First-principles data

At the r²SCAN+U+rVV10 level, SrCuF4 [I4/mcm] shows a compression modulus of 78 GPa. According to r²SCAN+U+rVV10, CuNiCr2O8 [P-1] has a compression modulus of 73 GPa. According to r²SCAN+rVV10, Sr3Ni2Cu4P6 [Immm] has a compression modulus of 87 GPa. At the r²SCAN+U level, SrMgFe2Ti2(PO4)6 [R3] shows a compression modulus of 114 GPa. According to r²SCAN, Rb2LiYI6 [Fm-3m] has a compression modulus of 15 GPa. At the r²SCAN level, antiperovskite Lu3InN [Pm-3m] shows a compression modulus of 104 GPa. At the r²SCAN+rVV10 level, KNb2O6Sr [P4/mmm] shows a compression modulus of 199 GPa. At the r²SCAN level, FLa2N [R-3m] shows a compression modulus of 91 GPa. Measurements on ZnP2 (P43212) find a bulk modulus of 62.91 GPa (listed as experimental). According to r²SCAN+rVV10, α-ZnP2 [P43212] has a compression modulus of 80 GPa. According to r²SCAN, LaCoSb2 [P4/nmm] has a compression modulus of 70 GPa. At the r²SCAN level, As3In4N [P-43m] shows a compression modulus of 69 GPa. At the r²SCAN+rVV10 level, ordered Mg0.5Zn0.5O [Pna21] shows a compression modulus of 139 GPa. At the r²SCAN+rVV10 level, YZrBi [I4/mmm] shows a compression modulus of 80 GPa. According to r²SCAN, CeSi4Th [I-4m2] has a compression modulus of 93 GPa. According to r²SCAN+U, GaO9V3 [C2/c] has a compression modulus of 44 GPa. According to r²SCAN, AsO5P [P212121] has a compression modulus of 120 GPa. At the r²SCAN+U level, Mg2ZnO3 [P-3m1] shows a compression modulus of 175 GPa. At the r²SCAN level, ErCrO3 [Pnma] shows a compression modulus of 215 GPa. At the r²SCAN level, Nd5Te6 [C2/m] shows a compression modulus of 47 GPa. According to r²SCAN+U, Zr7WMo8O32 [I-42m] has a compression modulus of 273 GPa. At the r²SCAN level, AlMn4V3 [Pmmm] shows a compression modulus of 99 GPa. According to r²SCAN+U, F6Rb2W [I4/mmm] has a compression modulus of 18 GPa. At the LDA level, Mo5GeB2 [I4/mcm] shows a compression modulus of 291 GPa. At the r²SCAN level, Ca3Ga11 [Immm] shows a compression modulus of 57 GPa. At the r²SCAN level, Mg2Sr Laves phase shows a compression modulus of 27 GPa. According to GGA-PBEsol, AsCu32Ga15Sc16 [Im-3m] has a compression modulus of 121 GPa. Experiment gives SiO2 (P3221) a bulk modulus of 36 GPa (quartz, 298 K). At the r²SCAN level, low quartz (silicon(IV) oxide) shows a compression modulus of 38 GPa. At the r²SCAN level, CaMo16O44 [R-3] shows a compression modulus of 43 GPa. In experiments on TiCr2 (C14, P63/mmc), the bulk modulus is 159 GPa. According to GGA-PBEsol, TiCr2 [Fd-3m] has a compression modulus of 215 GPa. At the r²SCAN level, Ba2FNbO9P2 [P21] shows a compression modulus of 47 GPa. At the GGA-PBEsol level, BN3Zr4 [Pm-3m] shows a compression modulus of 241 GPa. According to GGA-PBEsol, GaHf [Pnma] has a compression modulus of 134 GPa.